We ran r²SCAN+rVV10 on NaSc6Bi3 intermetallic (P4mm, No. 99) and found that its average volume per atom is 24.3 Å^3/atom.
In the lab, YGa2 (P6/mmm) shows a volume of 21.05 Å³/atom (diffraction). When YGa2 (P6/mmm) is calculated with r²SCAN, the average volume per atom is 20.8 Å^3/atom.
When Y3TaO7 (C2221) is measured, the volume is 13.17 Å³/atom (diffraction). When Y3TaO7 (C2221) is calculated with r²SCAN, the average volume per atom is 13.3 Å^3/atom.
We ran r²SCAN on Ta6C5 (C2/m) and found that its average volume per atom is 12.0 Å^3/atom.